Bi2SbTe3 in P3m1, -2% biaxial strain parallel to (0001) / PET-OMAD-S+D3(BJ) (machine-learned potential) / energy relative to the unstrained cell 3.140 meV/atom / mean in-plane stress, positive in tension -0.847 GPa
Th3Si2 in P4/mbm / PBEsol / volume 24.7 Å³ per atom [lab value: volume 25.50 Å³/atom (diffraction)]
BC2Hf3 in I4/mmm / PET-OMAD-S (machine-learned potential) / shear modulus (Hill average) 134.8 GPa / Young's modulus (Hill average) 335.8 GPa / elastic constant C11 387.3 GPa / elastic constant C12 178.7 GPa / elastic constant C13 90.77 GPa / elastic constant C33 485.8 GPa
Fe3Ni3Pt in R3m / PET-OMat-S (machine-learned potential) (remark: without LO-TO splitting) / highest zone-center phonon frequency 303 cm⁻¹
C2TaTi in R-3m / vdW-DF2 / density of states within about 0.2 eV of the Fermi level 0.327 states/eV per atom
monoclinic Cl6K2Sn, (010) in-plane biaxial strain of +2.4%, no out-of-plane cell relaxation / PET-OMat-S (machine-learned potential) / energy relative to the unstrained cell 1.890 meV/atom / mean in-plane stress, positive in tension 0.380 GPa
HgS6Zn5 in P3m1 / PET-OMat-S (machine-learned potential) / lowest optical phonon at the zone centre (negative if imaginary) 28.21 cm⁻¹
FeB-type LaSi in Pnma, at 1 GPa / PBEsol / volume 24.4 Å³ per atom [lab value: LaSi (Pnma) at ambient pressure: volume 25.16 Å³/atom (diffraction)]